First-principles data

transition-state theory on optB88-vdW//r2SCAN+rVV10 (no better than guessing on published processes) gives the initial uptake of bis(ethylcyclopentadienyl)ruthenium after the inhibitor trimethoxy(propyl)silane (100 Pa; a layer with a one-molecule gap in each cell wherever it stays) on bare TiN(100) versus amorphous Si3N4 with 4.3 NH2 and 4.3 NH per nm² (precursor at 10 Pa) (remark: r2SCAN+rVV10 missed its lab check on sticking probabilities; first steps on ideal surfaces, not a film's selectivity; one patch of a glass that a learned potential made; the limits are for a further step that takes 1 s or no time; the slab has a lower form; this approach missed its lab check on selectivity) a lower limit of the base-10 logarithm of the rate of uptake on TiN(100) relative to that on Si3N4 at 250 °C of 11.6, a lower limit of the base-10 logarithm of the rate of uptake on TiN(100) relative to that on Si3N4 at 350 °C of 9.8, an upper-bound log10 uptake-rate ratio TiN(100)/Si3N4 at 250 °C of 13.9 and an upper-bound log10 uptake-rate ratio TiN(100)/Si3N4 at 350 °C of 11.8.

r2SCAN ΔSCF on r2SCAN+rVV10 geometries predicts that a C atom (bonded to 3 H and C; one of 3 alike) of intact adsorbed tBuNH2 on Ru(0001)-p(2×2)-O (θ = 1/4, hcp sites) (θ = 0.99 nm⁻²) (remark: not checked against measurements; the hole is probably overscreened in this small cell) has a core-level C 1s binding-energy shift (relative to C bonded to 3 H and C in gaseous tBuNH2, after adding the adsorbate-free surface's work function) of -0.55 eV and a final-state (screening) part of the C 1s shift (relative to C bonded to 3 H and C in gaseous tBuNH2, after adding the adsorbate-free surface's work function) of -1.74 eV.

DFT (r2SCAN) predicts that Cu on Si's site in Ti5Si3 in P63/mcm has a Cu site moment, m(Cu) of 0.0 μB, a relaxation volume ΔV_rel of -0.1 Å³, a minimum Cu-Ti distance of 2.57 Å and a minimum Cu-Si distance of 2.99 Å.

transition-state theory on rev-vdW-DF2//r2SCAN+rVV10 gives HfCl4 adsorbed on a full inhibitor layer of benzenethiol (bound by PhSH → C6H5* + S* + ½ H2; 2.0 per nm²) on pristine W(110) (lateral cell area 1.48 nm², under 10 Pa of gas) (remark: not checked against measurements; with estimated vibrations) a log10 of the fractional coverage of physisorbed or chemisorbed intact molecules in equilibrium with the gas at 250 °C, not counting reactions of -4.1.

ωB97X-D3(BJ) gives gaseous SnCl3(SMe)⁺ (doublet, cation of: trichloro(methanethiolato)tin) a shortest center-to-ligand Sn-Cl distance of 2.242 Å, a center-to-ligand d_max(Sn–Cl) of 2.254 Å, a distance between the tin and sulfur atoms of 2.521 Å, a minimum Cl-Sn-Cl angle of 114 deg, a largest chlorine–tin–chlorine bond angle of 117 deg and a smallest chlorine–tin–sulfur angle of 101 deg.

RPBE gives an ordered substitutional alloy with Zn occupying 1/16 of the Si sites in Si in Fd-3m (F-43m Si15Zn cell, zero net charge, (111)[11-2] shear deformation with all other strains free to relax) a τ_true(γ = 21%) of 5.90 GPa, a τ_true(γ = 24.5%) of 6.25 GPa, a τ_true(γ = 28%) of 6.51 GPa, a τ_true(γ = 31.5%) of 6.62 GPa and a τ_true(γ = 35%) of 6.48 GPa.

ωB97M-V//r2SCAN+rVV10 predicts that the reaction Si2H5* → SiH* + SiH4(g) (elimination from an adsorbed fragment; the group's SiH3 leaves with one of its own H atoms) at the two atoms of one dimer (Ge-Si2H5 and Ge-H) on H-terminated Si(001)-(2×1) except at the reaction site (surface cell area 2.36 nm²) (remark: not checked against measurements) has an activation barrier from the start of the path of 1.88 eV, a reverse barrier relative to an intermediate state of 0.07 eV and an overall reaction barrier, maximum energy rise from any state to a subsequent state, including product desorption of 2.05 eV.

DFT (r2SCAN) predicts that an O atom (bonded to 4 In; 2.78 Å from the defect) (the lower in shift of 2 such) at interstitial H (charge -1; as H on metal; nearest metals In at 1.8 Å, In at 2.3 Å, In at 2.5 Å, In at 2.5 Å and In at 3.2 Å) in amorphous In2O3 (remark: not checked against measurements; a learned potential made the glass; usually not the lowest form at this charge; without the cell's charged background, about 0.2 eV higher per unit of positive charge; with the core hole its sign may differ) has an initial-state O 1s core-level binding energy shift relative to the O average in the defect-free film of -0.06 eV and an initial-state O 1s core-level shift (CLS) from the same atom's binding energy in the pristine structure of -0.17 eV.

HSE06-D3(BJ) on r2SCAN+rVV10 geometries gives a parallel WS2 bilayer at 50% of the in-plane displacement from AbA BcB to AbA CaC (biaxial strain ε = +4%, site order: bottom to top, uppercase = anion) (remark: not checked against measurements; sensitive to the layer spacing, which this method didn't relax) a total energy referenced to the AbA BcB-stacked structure of 27.49 meV per unit cell.

DFT (r2SCAN) gives the H-Ti pair (H_i–Ti_Hf) in ordered Hf0.5Zr0.5O2 in Pc (polar orthorhombic phase, Hf and Zr in alternate (001) planes, charge +1, C1 symmetry, local vibrational mode: the highest of 2, mainly a stretch of O-H) a Δω_harm (H→D at the defect) of -989.1 1/cm, a ν(H)/ν(D) (harmonic, H → D at the defect) of 1.375 and a Δω_harm (¹⁶O → ¹⁸O at an O site 0.97 Å from the defect H) of -11.3 1/cm.

RPBE//rev-vdW-DF2 predicts that the reaction Al(acac)Cl* → AlCl* + acac* on Al-terminated RuAl(100) (acac: acetylacetonate) (remark: this method puts whole depositions too far uphill) has a reaction energy with each species adsorbed separately of 1.43 eV.

HSE06 on r2SCAN+rVV10 geometries gives polar orthorhombic (Pca21) HfO2 with Mg on 3.12% of the cation sites and compensating vacancies on 1.56% of the O sites ((001) epitaxial film, biaxial strain of +1%, alloy modelled by one Hf31MgO63 SQS, spatially uniform switching via a tetragonal structure) (remark: not checked against measurements; the tetragonal structure is distorted) a barrier height for polarization switching of 63.4 meV per formula unit.

PBE0-D3(BJ)//ωB97X-D3(BJ) gives the gas-phase dissociative electron attachment e⁻ + CrO2I2 → CrOI2 + O⁻ (remark: not checked against measurements; the double hybrid and the other functionals disagree) a minimum energy thermochemically required for the reaction at 0 K of 2.36 eV.

r2SCAN-D4//ωB97X-D3(BJ) predicts that H atom elimination from GeHI3 upon gas-phase electron capture to leave the GeI3⁻ anion (remark: not checked against measurements) has a minimum energy thermochemically required for the reaction at 0 K of -0.85 eV.

a collision-limit estimate on PBE0-D3(BJ) gives the gas-phase reaction LaI3 → LaI2 + I (remark: not checked against measurements) an upper bound on log10(k∞/s⁻¹) at 200 °C of -24.6, an upper bound on log10(k∞/s⁻¹) at 300 °C of -17.3 and an upper bound on log10(k∞/s⁻¹) at 400 °C of -12.3.

hybrid DFT (HSE06) gives oxygen vacancy in amorphous In–Ga–Zn–O (In:Ga:Zn = 1:2:1) (171-atom supercell, sample 5, E_F at the CBM, referenced to ½O2) (remark: a learned potential made the glass; not checked against measurements; corrected for the glass's own relaxation) a ΔE_f(min) + ΔE_m(long-range) for charge state +2 of 4.47 eV.

As measured, ScSi (Cmcm) has a = 3.988, b = 9.882, c = 3.659 Å (powder, experimental cell quoted from ICSD 42946, on the paper's own axes). DFT (PBEsol) predicts that CrB-type ScSi (c < a < b setting) has an a of 3.947 Å, a b lattice parameter of 9.822 Å and a lattice parameter c of 3.639 Å.

hybrid DFT (HSE06) predicts that F on O's site in amorphous In-Ga oxide (In:Ga = 1:1) (at an O site originally bonded to Ga at 2.02 Å, In at 2.09 Å, In at 2.17 Å, In at 2.33 Å, Fermi level at the conduction band minimum, against ½F2 and ½O2) (remark: a learned potential made the glass; not checked against measurements; one site in one model) has a formation energy at charge +1 of -0.39 eV.

DFT (PBEsol) predicts that a Sn-vacancy complex (V_Co–Sn_Co) in hcp Co (at the energy minimum of the migration path) has an on-site magnetic moment of the solute of -0.1 μB and a change in total magnetic moment due to the defect of -5.2 μB.

PBEsol on r2SCAN+rVV10 geometries predicts that a wurtzite AlN(0001) film sandwiched between two Cu(110) electrodes under short-circuit boundary conditions (8-cation-layer film, fcc Cu electrodes strained to the film's lattice, monodomain, sharp interfaces) (remark: the same calculation in r2SCAN+rVV10 missed its lab check; includes any change in the interface's bonding) has a Δφ_Bn on switching P from pointing toward the electrode to pointing away from it of 1.10 eV.

r2SCAN-D4//ωB97X-D3(BJ) gives H atom elimination from SiH2(OH) upon gas-phase electron capture to leave the SiH(OH)⁻ anion (remark: not checked against measurements) a minimum energy thermochemically required for the reaction at 0 K of 2.05 eV.

HSE06 on r2SCAN geometries predicts that an O atom (of a hydroxyl; neighbours Ga at 1.83 Å (which has 4 O), In at 2.16 Å (6 O); H at 0.979 Å; 0.98 Å from the defect) at interstitial H (charge -1; as a hydroxyl; nearest metals Ga at 2.3 Å, In at 2.6 Å, Ga at 2.7 Å, In at 3.0 Å and Ga at 3.5 Å) in indium gallium oxide (amorphous, 2 In per 1 Ga) (remark: such values missed their lab check; a learned potential made the glass; it may ionize in a larger cell; metals trap two of the electrons, and in HSE06 such forms are almost never as stable as charge +1; includes a lasting rearrangement of the glass; the sign means little, as η is near 1) has a nuclear quadrupole coupling constant C_Q of ¹⁷O of 6.03 MHz and an electric field gradient asymmetry parameter of 0.93.

scalar-relativistic r2SCAN gives an isolated pair of neutral Mn and La atoms (lowest electronic state found, positive if the La end is positive) a net electric dipole at a pair distance of 1.3 Å of 1.10 D, a net electric dipole at a pair distance of 1.4 Å of 1.19 D, a net electric dipole at a pair distance of 1.5 Å of 1.30 D, a net electric dipole at a pair distance of 1.6 Å of 4.02 D, a net electric dipole at a pair distance of 1.8 Å of 4.30 D and a net electric dipole at a pair distance of 2 Å of 2.12 D.

DFT (r2SCAN) predicts that the Σ9 (114)[1-10] symmetric tilt grain boundary in bcc Mo (pulled along its normal at 0 K with the lateral lattice held, 36-site bicrystal 4.5 Å across at its narrowest with boundaries 14 Å apart, 450 eV cutoff, strain counted from the clean bicrystal's length) (remark: not fully relaxed) has a centre-to-nearest-nucleus radius of the biggest void at 15% elongation of 2.8 Å and a largest lateral slip between neighbouring atoms (at 15% strain) of 0.6 Å.

hybrid DFT (HSE06) predicts that vacancy-compensated Zn-doped wurtzite GaN (Zn on 12.5% of cation sites, vacancies on 4.17% of N sites) (0 GPa, Ga42Zn6N46 quasirandom supercell, single configuration) (remark: this method missed its lab check) has a computed band gap (counting any defect levels) of 1.77 eV.

PBE0-D3(BJ)//ωB97X-D3(BJ) predicts that the gas-phase dissociative electron attachment e⁻ + AlH2(SiMe3) → AlH2⁻ + SiMe3 (remark: not checked against measurements) has a minimum energy thermochemically required for the reaction at 0 K of 1.80 eV.

DFT (r2SCAN) predicts that an O atom (bonded to 2 Ga and 2 Zn; 2.44 Å from the defect) at interstitial H (charge -1; as H on metal; nearest metals Zn at 1.7 Å, Ga at 1.8 Å, Zn at 2.7 Å, Ga at 2.9 Å and Zn at 3.0 Å) in amorphous InGaZnO4 (remark: such values missed their lab check; a learned potential made the glass; usually not the lowest form at this charge; the sign means little, as η is near 1) has a nuclear quadrupole coupling constant C_Q of ¹⁷O of -2.73 MHz and an electric field gradient asymmetry parameter of 0.93.

ωB97M-V//ωB97X-D3(BJ) predicts that the gas-phase dissociation SnHEt⁻ → SnEt⁻ + H (remark: not checked against measurements) has a dissociation energy (T = 0 K) of 2.69 eV.

DFT (r2SCAN) predicts that a Ge dangling bond (backed by two Ge and one O) with B in place of the Ge near the interface of Al2O3 on Ge(001) (0.8 Å into the Ge from interface 1, the upper (001) face of Ge against Al2O3) (remark: one site in one model; the defect moves or rebonds away from this site; not checked against measurements) has a passivation reaction energy (negative if exothermic) exchanging atoms with α-rhombohedral B and Ge (Fermi level at mid-gap of Ge) of -0.41 eV.

HSE06 ΔSCF gives an Al atom (bonded to 4 O at 1.72 to 2.02 Å; 1.8 Å from the defect's centre; 1.6 Å into the amorphous Al2O3 from the interface) at an O vacancy (charge 0; 1.9 Å into the amorphous Al2O3 from the interface) in a stack of a-HfO2/a-Al2O3 stack (remark: atoms' shifts narrowly missed their lab check; one small model of the interface; the frozen core made Al's shifts 12% off in test molecules) an Al 2p core-level shift with respect to the mean binding energy in the interior of a-Al2O3 without the defect of -1.08 eV.

hybrid DFT (HSE06) predicts that W replacing Ti in anatase (TiO2) (remark: a further charge may be stable) has a most positive stable charge state of 2 e and a lowest stable defect charge state of 0.00 e.

r2SCAN+rVV10 gives isolated Sn atom on defective free-standing ML 1T-ZrS2 (one V_S, upper S sublayer) (deposited from above, final relaxed position, 47 atoms in the periodic sheet) (remark: the spin state depends on the k-mesh) an E_HOMO vs. vacuum level on the side with the atom of -5.13 eV and a LUMO energy relative to the vacuum level on the atom's side of -5.02 eV.